Simulation summary

| formula | space group | case | functional | remark | result | experimental value |
|---|---|---|---|---|---|---|
| ilmenite-type ZnSnO3 | R-3 | +1.5% shear strain between [11-20] and [0001] | DFT-LDA | - | calculated minimum direct energy gap 1.537 eV | unstrained ZnSnO3 (R-3): band gap 3.7 eV (powder, optical absorption) |
| zircon-type ScVO4 | I41/amd | -3.6% uniaxial strain along [001] | TPSS | - | calculated minimum direct energy gap 2.938 eV | unstrained ScVO4 (I41/amd): optical gap 3.49 eV (77 K, lowest band of the luminescence excitation spectrum) |
| K2CdSnBr6 | R3, No. 146 | - | AM05 | - | calculated minimum direct energy gap 2.161 eV | - |
| CdHfF6 | R-3 | - | HSE06 hybrid DFT | - | calculated minimum direct energy gap 8.438 eV | - |
| thortveitite (Sc2Si2O7) | C2/m | - | HSE06 hybrid DFT | - | calculated minimum direct energy gap 6.565 eV | - |
| In2Ga2B4AsP7 | P1, No. 1 | P1 ordering, 17% unlike pairs | GW (G0W0 from HSE06) | doubtful: a label or description may not fit the structure that was computed | calculated minimum direct energy gap 1.057 eV | - |
| Sn4GeTe5 | I4, No. 79 | biaxially strained by +3% in the (001) plane, cell otherwise fixed | WC | - | calculated minimum direct energy gap 0.696 eV | - |
| AuCl3 | P21/c | - | GW (G0W0 from r²SCAN) | - | calculated minimum direct energy gap 3.710 eV | - |
| CdH12TeO9 | R3 | - | DD-RSH-CAM | - | calculated minimum direct energy gap 7.695 eV | - |
| SrTe3 | P-421m, No. 113 | 1 GPa | HSE06 hybrid DFT | - | calculated minimum direct energy gap 1.542 eV | - |
| SrZrO3 | R-3 | - | DFT (PBEsol) | - | calculated minimum direct energy gap 4.808 eV | - |
| CB4Cl6O | R3m, No. 160 | - | rev-vdW-DF2 | - | calculated minimum direct energy gap 4.055 eV | - |
| HgI | I4/mmm, No. 139 | biaxially strained by -3% in the (001) plane, cell otherwise fixed | evGW0@r²SCAN | - | calculated minimum direct energy gap 3.097 eV | - |
| Pb2HfZrO6 | Fm-3m, No. 225 | - | QSGW | - | calculated minimum direct energy gap 4.174 eV | - |
| LaScOS2 | P4/nmm, No. 129 | - | DFT (PBEsol) | - | calculated minimum direct energy gap 0.170 eV | - |
| C9H8ClNO3 | P-1, No. 2 | 1.5 GPa | r²SCAN+D3(BJ) | doubtful: the cell isn't fully relaxed | calculated minimum direct energy gap 3.301 eV | - |
| AsRhF6 | R-3, No. 148 | - | DFT-LDA | - | calculated minimum direct energy gap 1.266 eV | - |
| Si5Ge6C | P3m1, No. 156 | uniaxially strained by +1.5% along [0001] | SOGGA11-X | doubtful | calculated minimum direct energy gap 1.053 eV | - |
| In2GaAl2Sb5 | I-4m2, No. 119 | - | HSE06 hybrid DFT | - | calculated minimum direct energy gap 0.973 eV | - |
| In2O3 | C2/m, No. 12 | biaxially strained by +3% in the (001) plane, cell otherwise fixed | GW (G0W0 from r²SCAN) | - | calculated minimum direct energy gap 1.497 eV | unstrained In2O3 (bixbyite, Ia-3): optical gap 3.71 eV |
| NaSrSb | P63/mmc | - | HSE12 | - | calculated minimum direct energy gap 0.474 eV; reciprocal of the direction-averaged inverse hole effective mass 0.144 m₀ | - |
| N | P42/mnm, No. 136 | 4 GPa | DD-PBE0 | - | calculated minimum direct energy gap 12.36 eV | N2 (Pa-3): optical gap 8.5 eV (film, 6 K, VUV absorption) |
| In2Al2NAs3 | P-4m2, No. 115 | - | LAK | - | calculated minimum direct energy gap 0.338 eV | - |
| Na2SeS | P63mc, No. 186 | -0.8% isotropic strain within the (10-10) plane | GLLB-SC | - | calculated minimum direct energy gap 2.128 eV | - |
| MoO3-II | P21/m, No. 11 | uniaxially strained by -3% along [100] | M08-SO | - | calculated minimum direct energy gap 6.660 eV | MoO3 (orthorhombic alpha-MoO3, Pnma): smallest direct gap 3.2 eV (nanostructure, diffuse reflectance spectroscopy) |
| Ge3TeSeS4 | - | two-dimensional crystal, keeping the Sn3TeSeS4 lattice | HSE06@PBE | - | calculated minimum direct energy gap 0.945 eV | - |
| ZrSnS2Se2 | Cm, No. 8 | -1.5% isotropic strain within the (010) plane | r²SCANh | - | calculated minimum direct energy gap 0.733 eV | - |
| C2H9N4O4As | Cc, No. 9 | 0.5 GPa | r²SCAN+D3(BJ)-ATM | - | calculated minimum direct energy gap 5.393 eV | - |
| CsICl6 | R-3, No. 148 | -4.5% isotropic strain within the (0001) plane | HSE06 hybrid DFT | - | calculated minimum direct energy gap 3.378 eV; median optical transition energy 5.876 eV; average in-plane stress (tensile positive) -0.692 GPa | - |
| CsSrCO3F | P-6m2, No. 187 | -1% isotropic strain within the (11-20) plane | r2SCAN meta-GGA | - | calculated minimum direct energy gap 4.922 eV | - |
| Sr2SbTaO6 | C2/m | at 6 GPa | DFT (PBEsol) | - | calculated minimum direct energy gap 1.277 eV | - |
| Mg8SSe7 | P3m1, No. 156 | -1.5% isotropic strain within the (0001) plane | DFT (PBEsol) | - | calculated minimum direct energy gap 2.570 eV | - |